Task: estimate the MACE-MPA-0 (machine-learned potential) result for sodium bismuth arsenide (Na6BiAs) (P4/mmm, #123).
Answer: B0 21 GPa

Q: What does GGA-PBE give for Si7C (P3m1) (+0.8% uniaxial strain along [11-20])?
A: The ⟨ε⊥⟩ is -0.179 %.

Task: estimate the BLYP result for intermetallic CoRh4Al5 (P4/m, #83) (remark: doubtful: it includes the strain energy of another functional's geometry).
Answer: heat of formation -0.91 eV atom⁻¹

Task: estimate the GGA-PBEsol result for yttrium thallium telluride (YTlTe2) (I4/mcm, #140) (in the ScTlTe2 lattice).
Answer: single-crystal elastic constant C11 35.27 GPa, single-crystal elastic constant C12 8.16 GPa, single-crystal elastic constant C13 18.79 GPa, single-crystal elastic constant C33 84.57 GPa and single-crystal elastic constant C44 -35.38 GPa

Q: What does GGA-PBE give for vanadium tantalum oxide (VTaO4) (P-4m2, #115) (remark: without LO-TO splitting)?
A: The maximum zone-center phonon frequency (no LO-TO splitting) is 680 1/cm.

Q: What does GW (G0W0 from PBEsol) give for lithium oxide (Li2O) (Pn-3m, #224)?
A: The theoretical band gap is 4.44 eV.
Experiment gives Li2O (Fm-3m) an optical gap of 6.6 eV (optical absorption).

Q: What does SevenNet-0 (machine-learned potential) give for hafnium tantalum titanium nitride (HfTaTiN3) (Imm2, #44)?
A: The heat of formation is -1.55 eV atom⁻¹.

Q: What does GGA-PBEsol give for scandium indium oxide (ScInO3) (R3c, #161) ((0001)-plane biaxial strain: +2.4%)?
A: The volume is 12.4 Å³ per atom.